{"formula": "Ba2YInSe5", "sg": "Cmc21", "case": "electrons", "xc": "r2SCAN + SOC", "Seebeck coefficient at 300 K (doping 1e+18 per cm³) [μV/K]": -331, "Seebeck coefficient at 300 K (doping 1e+19 per cm³) [μV/K]": -152, "Seebeck coefficient at 300 K (doping 1e+20 per cm³) [μV/K]": -53}
{"formula": "LaYS2F2", "sg": "P4mm", "xc": "r2SCAN", "remark": "signs depend on the cell's orientation", "electrons' part of the Pockels coefficient (r33) [pm/V]": -0.86, "electrons' part of the Pockels coefficient (r51) [pm/V]": -0.24, "electrons' part of the Pockels coefficient (r13) [pm/V]": -0.19}
{"formula": "cubic BP", "xc": "r2SCAN", "highest mode slope [cm-1/GPa]": 4.8, "highest mode Gruneisen parameter": 1.00, "least Gruneisen parameter of modes from 50 cm-1": 1.0, "bulk modulus [GPa]": 169, "expt.": "bulk modulus 179 GPa (cubic zinc-blende, single crystal, 300 K, single-crystal synchrotron XRD in diamond anvil cell)"}
{"formula": "ordered Hf0.25Ti0.75O2", "sg": "P-1", "case": "holes", "xc": "r2SCAN + SOC", "Seebeck coefficient at 600 K (doping 1e+18 per cm³) [μV/K]": 761, "Seebeck coefficient at 600 K (doping 1e+19 per cm³) [μV/K]": 563, "Seebeck coefficient at 600 K (doping 1e+20 per cm³) [μV/K]": 366, "Seebeck coefficient at 600 K (doping 1e+21 per cm³) [μV/K]": 178}
{"formula": "SrIr2P2", "sg": "P3221", "xc": "r2SCAN + SOC", "remark": "The undoped crystal's own electrons and holes change the coefficient by 10 μV/K or more up to 10¹⁸ per cm³ at 300 K, up to 10²⁰ at 600 K and up to 10²⁰ at 900 K, and the second set's often at heavier doping and lower temperature too. Those values, of which some even have their sign reversed, hang on the gap, and on giving electrons and holes the same relaxation time. r2SCAN usually makes a gap too narrow. HSE06 gives these bands a gap of 0.51 eV", "undoped conductivity over relaxation time (a, 300 K) [×10¹⁸ per Ω m s]": 0.021, "undoped conductivity over relaxation time (a, 600 K) [×10¹⁸ per Ω m s]": 0.81, "undoped conductivity over relaxation time (a, 900 K) [×10¹⁸ per Ω m s]": 3.2, "undoped conductivity over relaxation time (c, 300 K) [×10¹⁸ per Ω m s]": 0.034, "undoped conductivity over relaxation time (c, 600 K) [×10¹⁸ per Ω m s]": 1.4, "undoped conductivity over relaxation time (c, 900 K) [×10¹⁸ per Ω m s]": 5.5}
{"formula": "KHC4O4Cl2", "sg": "P1", "xc": "r2SCAN", "remark": "signs depend on the cell's orientation", "piezoelectric strain coefficient (d11) [pC/N]": -0.4, "piezoelectric strain coefficient (d12) [pC/N]": -0.8, "piezoelectric strain coefficient (d13) [pC/N]": 0.8, "piezoelectric strain coefficient (d14) [pC/N]": -1.6, "piezoelectric strain coefficient (d15) [pC/N]": -7.8, "piezoelectric strain coefficient (d16) [pC/N]": -1.2}
{"formula": "TiGeTe4", "sg": "Cmc2_1", "xc": "r2SCAN and r2SCAN+rVV10", "static dielectric constant": 20.7}
{"formula": "BaBr2F8", "sg": "I-4", "xc": "r2SCAN", "calculated band gap [eV]": 3.90}